Calculated properties

perovskite calcium ferrate(IV) (No. 62) was studied in r2SCAN+U, where its average volume per atom equals 10.7 Å3/atom.

Within VASP (PBEsol), C-doped GaAs (10^15.5 cm⁻³) grown at 550 °C with an anion share of 0.42 is found to have a log₁₀ of the hole density in cm⁻³ of 16.42 and a solute supersaturation Δμ of 0.778 eV.

Within PBE bands corrected to HSE06 with PBE electron-phonon scattering, in energy-diffusion and device equations, 16 µm of 2H-GaN, doped to 4e15 cm⁻³ is found to have a VBR of 2020 V.

the lithium titanium sulfide Li2TiS2 (No. 164) was studied in DFT-r2SCAN, where its theoretical density equals 2.67 g/cc, its energy above the convex hull of competing phases equals 145 meV atom⁻¹ and its atomization energy per atom equals 4.17 eV per atom.

Within VASP (HSE06 single points, Freysoldt), three-coordinate oxygen vacancy neighboring titanium in HfO2 at a relative chemical potential Δμ(O) of −4 eV is found to have an E_rel (first electron) of 1.13 eV, an optical depth of the first trapped electron of 3.38 eV and an Eb of 0.456 eV.

Within our DFT code (r2SCAN), As-doped (10^17.5 cm⁻³) ZnTe alloyed with 10% CdTe and grown at 500 °C with an anion share of 0.4 (remark: an upper limit) is found to have a log10 of the compensating charge concentration in cm⁻³ of 12.

Within DFT-PBE, the scandium zirconium telluride ScZrTe4 (No. 10) is found to have a formation energy of -0.92 eV per atom.

Within r2SCAN+rVV10, CuAlSiSe4 (I-4) is found to have a formation energy of -0.61 eV per atom.

Within DFT-r2SCAN, CuBSeS (No. 9) is found to have a net magnetic moment μ of 0.00 μB/atom.

the lithium zinc aluminum fluoride LiZnAlF6 (No. 113) was studied in DFT-r2SCAN, where its net magnetic moment μ equals 0.00 μB/atom.

Within PET-MAD, by classical dynamics, Ba3ClF5 (No. 160) (element: F, temperature: 800, vacancies: 0) is found to have a base-10 logarithm of the fluorine ionic conductivity (or its upper limit) in the pristine crystal at 800 K from molecular dynamics with a universal interatomic potential of -0.49 S/cm and a universal-potential MD activation energy Q for fluorine diffusion in the ideal crystal of 0.38 eV.

Within HSE (33% exact exchange) defect energies in mass action, GaAs grown at 800 °C (anion share 0.52) with Be at a doping level of 10^18.83 cm⁻³ is found to have a log₁₀ of the hole density in cm⁻³ of 18.83, a log10 of the compensating charge concentration in cm⁻³ of 13.49, a log10 of the solid solubility limit in atoms/cm³ of 20.01 and a solute supersaturation Δμ of -0.522 eV.

intermetallic PrPdCu4 (No. 216) (pH: 7) was studied in a Pourbaix diagram (r2SCAN, with tabulated energies of ions and oxides), where its Pourbaix decomposition energy at pH 7 and 1.23 V equals 2.58 eV per atom, its proportion of atoms other than O and H forming aqueous or gaseous species at 1.23 V and pH 7 equals 0.0 % and its volume of O-bearing solid corrosion products normalized to the volume of material consumed (pH 7, 1.23 V) equals 1.7.

the lead bismuth oxide PbBi2O6 (No. 149) was studied in r2SCAN+rVV10, where its theoretical density equals 9.02 g/cc and its atomization energy per atom equals 3.89 eV per atom.

Within the learned potential PET-MAD (on structures that it relaxed and DFT didn't), the thallium copper selenide TlCu4Se3 (No. 123) (ion: Cu, by: interstitial) is found to have a MLIP-predicted Em(Cu_i) of 0.16 eV and a 3D migration barrier of interstitial Cu (machine-learning potential) of 0.72 eV.

Experiment gives AlGaO3 (alloy, R-3c) a band gap of 6.45 eV (film, XPS energy-loss onset). monoclinic AlGaO3 (start: r²SCAN) was studied in GW (G₀W₀@r2SCAN), where its theoretical VBM–CBM gap equals 6.17 eV.